First-principles data

When GdAuAl (P-62m, No. 189) is calculated with r2SCAN, the formation energy from the elements is -0.82 eV atom⁻¹.

We ran r2SCAN on L21 Co2NbAl and found that its maximum local moment m_max is 1.20 Bohr magnetons, its volume magnetization μ0M is 0.45 T, its magnitude of the spin polarization at the Fermi level is 100 % and its ferromagnetic stabilization energy relative to the lowest competing magnetic order is 125 meV per magnetic atom. In the lab, Co2NbAl (Fm-3m) shows an ordered moment of 0.67 μB (for Co) and a saturation moment per atom of 0.338 μB (L2_1).

When UNi3B2 (P6/mmm, No. 191) is calculated with r2SCAN, the formation energy from the elements is -0.30 eV atom⁻¹.

When CsFeWO5 (C222_1, No. 20) is calculated with PBE, the formation energy from the elements is -1.93 eV atom⁻¹.